Calculated properties

## orthorhombic ordered Sn₀.₄Ge₀.₆Se₀.₄Te₀.₆ (space group Imm2), +3% axial strain in the [001] direction
HSE06 results
theoretical energy gap: 0.15 eV

## FeGe2 (space group I4/mcm), +1.5% uniaxial strain along [001], other dimensions held
r²SCAN results
theoretical energy gap: 0.00 eV
expt.: unstrained FeGe2 (I4/mcm): band gap = 0 eV (metallic, no gap)